First-principles data

Cd4As2Br3 (space group Pa-3)
functional: HSEsol
calculated bandgap: 1.81 eV

B2 CoAl (space group Pm-3m)
functional: r²SCAN+D3
shear modulus of a randomly oriented polycrystal: 143 GPa
isotropic Young's modulus: 342 GPa
ν (polycrystalline): 0.193
C11: 338 GPa
C12: 110 GPa
C13: 110 GPa
measured: Young's modulus = 300 GPa

CdI2-type TiTe2
functional: HSE06+D3
heat of formation: -0.82 eV/atom
measured: formation enthalpy = -50.9 kcal/mol

zinc-blende CdS (space group F-43m)
functional: r²SCAN+D3
C33: 74.4 GPa
C44: 25.2 GPa
C66: 25.2 GPa

Tl2CeP2S7 (space group P21/c), on the r2SCAN+rVV10 structure
functional: LC-ωPBE
calculated bandgap: 8.04 eV

Co3Al2Si3O12 (space group Ia-3d)
functional: r²SCAN+D4
bulk modulus K: 192 GPa

Na2SO3 (space group P-3)
functional: PBE+D3
average volume per atom: 13.1 Å³/atom
measured: volume = 13.10 Å³/atom (diffraction)

YB4 (space group P4/mbm)
functional: r²SCANh
heat of formation: -0.66 eV/atom
measured: formation enthalpy = -261.7 kJ/mol, or -0.5425 eV/atom (UB4 type, 298 K, reaction calorimetry with Pt)